Calculated properties

Task: estimate the r2SCAN meta-GGA result for Ti₃₁N₃₈ (P4̄m2).
Answer: incompressibility 100 GPa

Task: estimate the HSE06 hybrid DFT result for Hf₂ZrSe₆ (P3̄1m).
Answer: calculated direct gap E_g^dir 1.98 eV and calculated electronic band gap E_g with SOC included 0.94 eV

Q: What does r2SCAN+rVV10 give for CsTi3InBi4 (P6/mmm) (remark: the magnetic order is undecided)?
A: The largest site-resolved magnetic moment is 0.58 Bohr magnetons, the saturation magnetization is 0.09 T, the Fermi-level spin polarization magnitude is 5 % and the FM stabilisation energy against the most favourable competing order is 0.0 meV per magnetic atom.

Q: What does r2SCAN meta-GGA give for NaAuIn₄ (Cmcm)?
A: The volumetric mass density is 7.67 g/cm^3, the energy relative to competing phases is 8 meV per atom, the cohesive energy per atom is 2.62 eV/atom and the Fermi-level density of states is 0.30 per eV per atom.

Q: What does r2SCAN, for its lowest face give for CsRbHf₄Zr₄N₁₀ (P2/m)?
A: The γ_s is 0.09 J m-2 and the work function is 2.34 eV.

Task: estimate the r2SCAN meta-GGA result for Zr₃O₃N₂ (P1̄).
Answer: modulus of rigidity (G) 69 GPa and Young modulus 183 GPa

Task: estimate the r2SCAN meta-GGA result for the (201̄) surface plane of Ca₅Y₂O₈ (C2/m).
Answer: E_surf 0.8 J m-2

Q: What does r2SCAN meta-GGA give for WC-type NbN?
A: The volumetric mass density is 8.17 g/cm^3, the energy relative to competing phases is 6 meV per atom, the cohesive energy per atom is 6.94 eV/atom and the Fermi-level density of states is 0.08 per eV per atom.
In the lab, NbN (phase not stated) shows a density of 8.4 g/cm³ (298 K) and a cohesive energy of 7.51 eV per atom.

Task: estimate the a hybrid's calculation of manganese's light (HSE06 ΔSCF on r2SCAN+U's structure, scaled to measurement) result for CaTe₂O₅ (P2₁/c).
Answer: E_em(Mn²⁺) 2.07 eV

Task: estimate the r2SCAN meta-GGA result for Sr₄Ti₃GeO₁₂ (P4/m).
Answer: modulus of rigidity (G) 117 GPa and Young modulus 290 GPa

Task: estimate the r2SCAN meta-GGA result for NdNb₃O₉ (Pna2₁).
Answer: cell volume per atom 12 Å^3/atom

Q: What does r2SCAN+rVV10 give for the (101̄0) surface plane of TeF₆ (R3̄)?
A: The E_surf is 0.1 J m-2.

Q: What does r2SCAN meta-GGA give for HgZn₂Si₃As₆ (I2₁2₁2₁)?
A: The volumetric mass density is 5.37 g/cm^3, the energy relative to competing phases is 23 meV per atom and the cohesive energy per atom is 3.08 eV/atom.

Q: What does r2SCANh give for Sr₃Ge₂Sb₄ (P2₁/c)?
A: The calculated E_g is 1.1 eV.

Task: estimate the r2SCANh result for Ba₂₃AgW₇TcO₄₈ (I4mm).
Answer: calculated E_g 1.4 eV

Task: estimate the r2SCAN meta-GGA result for UCo₃Be₂ (P6/mmm).
Answer: formation energy from the elements -0.1 eV/atom

Q: What does r2SCAN meta-GGA give for Hf₁₆Ni₃₁Al₁₆Pb (I4̄m2)?
A: The calculated E_g is 0.0 eV.

Task: estimate the HSE06 hybrid DFT result for KSrPtIrO6 (P21/m).
Answer: calculated direct gap E_g^dir 1.53 eV

Task: estimate the r2SCAN meta-GGA result for Sc₄Rh₃Sn (P4/mmm).
Answer: volumetric mass density 6.94 g/cm^3, energy relative to competing phases 47 meV per atom, cohesive energy per atom 5.40 eV/atom and Fermi-level density of states 0.32 per eV per atom

Q: What does r2SCAN+rVV10 give for the (111) surface plane of YBiO₄ (P4/nbm) (remark: a learned potential puts a cut that couldn't be used 0.09 J/m² lower)?
A: The semilocal IP is 7.48 eV and the semilocal electron affinity χ = E_vac − E_C is 5.93 eV.

Q: What does HSE06 hybrid DFT give for Li2Mg2Hg3Al2S9 (Cm)?
A: The calculated direct gap E_g^dir is 2.89 eV.

Q: What does r2SCAN meta-GGA give for Sr₈Al₁₂SnO₂₄ (Pm3̄m)?
A: The calculated E_g is 1.2 eV.

Task: estimate the r2SCAN meta-GGA result for La3BiS6 (P21/m).
Answer: formation energy from the elements -2.0 eV/atom

Task: estimate the r2SCAN meta-GGA result for the (100) surface plane of Sc₂TiO₅ (Cmc2₁).
Answer: E_surf 1.0 J m-2